Computed values

- ordered WSe$_{1.5}$S$_{0.5}$, nanosheet: GFN1-xTB (tight binding) harmonic mean of the directional hole effective masses 0.785 mₑ
- rhombohedral LaYAlGaO$_6$ in R3, +3% biaxial strain in (0001), no Poisson relaxation: DFT (PBE) harmonic mean of the directional hole effective masses 1.098 mₑ, E(ε) − E(0) 25.34 meV per atom, direction-averaged in-plane stress σ$_{ip}$ (positive for tension) 11.47 GPa
- orthorhombic HfP$_2$S$_6$ in Fdd2, (001) in-plane biaxial strain of +0.5%: r2SCAN meta-GGA harmonic mean of the directional hole effective masses 1.648 mₑ, E(ε) − E(0) 0.018 meV per atom, direction-averaged in-plane stress σ$_{ip}$ (positive for tension) 0.100 GPa
- κ-Fe3AlC in Pm-3m, -0.75% biaxial strain in the (110) plane: DFT (PBEsol) cell volume per atom 10 Å³ per atom
- cubic ordered ZnTe$_{0.25}$Se$_{0.75}$ in P$\bar{4}$3m: DFT (PBEsol) B$_0$ 61 GPa
- orthorhombic ordered Mg$_{0.25}$Zn$_{0.75}$O in Pmm2, (001) in-plane biaxial strain of -1%: PET-OMat-S (machine-learned potential) E(ε) − E(0) 0.862 meV per atom, direction-averaged in-plane stress σ$_{ip}$ (positive for tension) -1.130 GPa
- rhombohedral PbSiPAs in R3m: MACE-MPA-0+D3(BJ) (machine-learned potential) ΔE$_f$ 0.1 eV/atom
- rhombohedral manganese(II) oxide in R$\bar{3}$m, [11$\bar{2}$0] axis strained uniaxially by -2%: rigid-ion Morse (force field) cell volume per atom 11 Å³ per atom; vs measured: unstrained MnO (Fm-3m): volume = 10.98 Å³/atom (diffraction)
- Bi2RuLaO6 in R3: DFT (PBEsol) magnetic moment 0.1 Bohr magnetons per atom
- trigonal platinum disulfide in P$\bar{3}$m1, (0001) in-plane biaxial strain of +2%: r2SCAN+rVV10 (remark: doubtful: it relaxed to a cell whose proportions differ from the given one's by over 8%; without LO-TO splitting) highest optical phonon frequency at Γ 334 cm^-1; vs measured: PtS2 (P-3m1): highest zone-centre phonon = 343 cm⁻¹ (film, Raman)
- B2 CuZn: DFT-LDA ΔE$_f$ -0.1 eV/atom; vs measured: formation enthalpy = -23.45 kJ/mol (β′, 298 K)
- orthorhombic Pt$_3$Ni$_3$Al$_2$ in Pmmm: EAM (force field) lowest optical-branch frequency at the BZ center (negative for an imaginary mode) 81.41 cm^-1